DFT results

ZnFr4P2 [R-3m, rhombohedral] by EV93 => calculated max. energy gap near EF 0.824 eV, calculated electronic gap between occupied and empty levels 0.824 eV
2H-CuYO2 [P6_3/mmc, hexagonal], yttrium-site scandium (Sc_{Y}), substitution level 1/8 by PBEsol => calculated max. energy gap near EF 2.593 eV, calculated electronic gap between occupied and empty levels 2.593 eV; vs measured: undoped CuYO2 (phase not stated): optical gap = 3.5 eV
LiH3NI [P2_1, monoclinic], lithium-site silver (Ag_{Li}), substitution level 1/12 by HSE06+D3 => calculated max. energy gap near EF 4.775 eV, calculated electronic gap between occupied and empty levels 4.775 eV
pseudowollastonite-type SrSiO3, silicon-site manganese (Mn_{Si}) (site 2 of 2), substitution level 1/6 by HSE06 => calculated max. energy gap near EF 2.959 eV, calculated electronic gap between occupied and empty levels 2.959 eV, total magnetic moment per cell 3 μB, highest spin magnetic moment among all atomic sites 2.476 μB
Fr2PtCl6 [Fm-3m], Br substituting for Cl, 1 in 24 by PBEsol => calculated max. energy gap near EF 1.898 eV, calculated electronic gap between occupied and empty levels 1.898 eV
cubic SnBaO3 [Pm-3m, cubic], barium-site scandium (Sc_{Ba}), 25% Sc doping by PBEsol => calculated max. energy gap near EF 1.535 eV, calculated electronic gap between occupied and empty levels 0.000 eV; vs measured: undoped SnBaO3 (perovskite, Pm-3m): band gap = 3.1 eV
double perovskite WCdBa2O6 [Fm-3m, cubic], cadmium-site mercury (Hg_{Cd}), substitution level 1/4 by LDA => calculated max. energy gap near EF 2.442 eV, calculated electronic gap between occupied and empty levels 2.442 eV
Al2Ga4InN7 [Cm, monoclinic] by mBJ => calculated max. energy gap near EF 1.924 eV, calculated electronic gap between occupied and empty levels 1.924 eV
SnCd12Si11P18As6 [P1, triclinic] by HISS => calculated max. energy gap near EF 2.183 eV, calculated electronic gap between occupied and empty levels 2.183 eV
rutile HfO2 [P42/mnm], neutral Hf vacancy, 24-atom cell by HSE06 => calculated max. energy gap near EF 3.984 eV, calculated electronic gap between occupied and empty levels 0.524 eV, total magnetic moment per cell 3.999 μB, highest spin magnetic moment among all atomic sites 0.776 μB; vs measured: undoped HfO2 (amorphous): band gap = 5.7 eV (electron energy loss spectroscopy)
BaSrSe2O6 [R-3], neutral H interstitial, 30-atom cell by DSH => calculated max. energy gap near EF 4.060 eV, calculated electronic gap between occupied and empty levels 4.060 eV, total magnetic moment per cell 1 μB
InSr2NaBr6 [R3, rhombohedral] by HSE06 => calculated max. energy gap near EF 4.277 eV, calculated electronic gap between occupied and empty levels 4.277 eV
Ag4CdGe2S7 [Cc] by HSE06 => calculated max. energy gap near EF 1.896 eV, calculated electronic gap between occupied and empty levels 1.896 eV
delafossite GaCuO2, oxygen-site sulfur (S_{O}), 5.56% S doping by WC => calculated max. energy gap near EF 0.923 eV, calculated electronic gap between occupied and empty levels 0.923 eV; vs measured: undoped GaCuO2 (R-3m): band gap = 2.55 eV (powder, optical absorption)
ZnMgO2 [P-42_1m, tetragonal] by r²SCAN+rVV10 => calculated max. energy gap near EF 2.364 eV, calculated electronic gap between occupied and empty levels 2.364 eV; vs measured: ZnMgO2 (alloy, P63mc): band gap = 4.5 eV (film)
chalcopyrite ZnGeP2, germanium-site copper (Cu_{Ge}), substitution level 1/8 by PBEsol => calculated max. energy gap near EF 0.748 eV, calculated electronic gap between occupied and empty levels 0.000 eV; vs measured: undoped ZnGeP2 (chalcopyrite, I-42d): band gap = 2.2 eV (0 K, direct)
AlGa4As2Sb3 [Cm, monoclinic], neutral aluminum-on-gallium antisite (Al_{Ga}) (next to 4 Sb), cell size N_atoms = 30 by HSE06 => calculated max. energy gap near EF 1.143 eV, calculated electronic gap between occupied and empty levels 1.143 eV
BaLiOH [P4/nmm, tetragonal], neutral hydrogen monovacancy (V_{H}), cell size N_atoms = 32 by HSE06 => calculated max. energy gap near EF 2.359 eV, calculated electronic gap between occupied and empty levels 1.140 eV, total magnetic moment per cell 1 μB, highest spin magnetic moment among all atomic sites 0.013 μB
Rb4SeTe [R-3m], neutral Se-on-Te antisite, 24-atom cell by B3LYP => calculated max. energy gap near EF 2.854 eV, calculated electronic gap between occupied and empty levels 2.854 eV
stannite SnCdCu2Te4 by optB86b-vdW => calculated max. energy gap near EF 0.415 eV, calculated electronic gap between occupied and empty levels 0.000 eV
scheelite-type MoCaO4 [I4_1/a, tetragonal] by GW (G₀W₀@HSE06) => calculated max. energy gap near EF 6.149 eV, calculated electronic gap between occupied and empty levels 6.149 eV; vs measured: band gap = 4.76 eV (single crystal, optical absorption edge)
AuCuF5 [C2/c, monoclinic], fluorine-site oxygen (O_{F}) (next to 1 Au), substitution level 1/20 by HSE12s => calculated max. energy gap near EF 3.471 eV, calculated electronic gap between occupied and empty levels 3.471 eV, total magnetic moment per cell 5 μB, highest spin magnetic moment among all atomic sites 0.892 μB
K2Na2SeTe [P4mm] by HSE06 => calculated max. energy gap near EF 2.714 eV, calculated electronic gap between occupied and empty levels 2.714 eV
Al4PAsSb2 [I-4], neutral As vacancy, 40-atom cell by HSE06 => calculated max. energy gap near EF 0.485 eV, calculated electronic gap between occupied and empty levels 0.185 eV, total magnetic moment per cell 1 μB, highest spin magnetic moment among all atomic sites 0.059 μB
SrBaSi [Pnma, orthorhombic], neutral strontium monovacancy (V_{Sr}), cell size N_atoms = 24 by HSEsol (remark: doubtful: the moment doesn't fit the electron count, so bands are partly filled on this k-mesh) => calculated max. energy gap near EF 0.297 eV, calculated electronic gap between occupied and empty levels 0.000 eV, total magnetic moment per cell 1.5 μB, highest spin magnetic moment among all atomic sites 0.390 μB
Sr3Li4Ge2N6 [C2/m, monoclinic], neutral nitrogen monovacancy (V_{N}) (4-fold site), cell size N_atoms = 45 by PBEsol => calculated max. energy gap near EF 1.777 eV, calculated electronic gap between occupied and empty levels 0.164 eV
Mo2Hg2O7 [P2/c, monoclinic], mercury-site platinum (Pt_{Hg}), substitution level 1/8 by HSE06 => calculated max. energy gap near EF 2.268 eV, calculated electronic gap between occupied and empty levels 2.268 eV
NiPt4Ti5Ge5 [Cm, monoclinic], neutral oxygen in an interstitial position (O_{i}), cell size N_atoms = 45 by HSE06 => calculated max. energy gap near EF 0.994 eV, calculated electronic gap between occupied and empty levels 0.994 eV
Zn2MgO3 [I-4m2, tetragonal], neutral oxygen monovacancy (V_{O}) (next to 2 Mg and 2 Zn), cell size N_atoms = 30 by r2SCAN => calculated max. energy gap near EF 2.335 eV, calculated electronic gap between occupied and empty levels 2.335 eV; vs measured: Zn2MgO3 (alloy, P63mc): band gap = 3.99 eV (film, optical transmission)
ReOCl4 [I4] by HISS => calculated max. energy gap near EF 2.502 eV, calculated electronic gap between occupied and empty levels 2.502 eV, highest spin magnetic moment among all atomic sites 0.439 μB
HoOH [F-43m, cubic] by HSE06 => calculated max. energy gap near EF 4.886 eV, calculated electronic gap between occupied and empty levels 4.886 eV, highest spin magnetic moment among all atomic sites 3.954 μB
Al2Ga3InAs6 [P1, triclinic], indium-site mercury (Hg_{In}), substitution level 1/4 by HSE06 => calculated max. energy gap near EF 0.858 eV, calculated electronic gap between occupied and empty levels 0.000 eV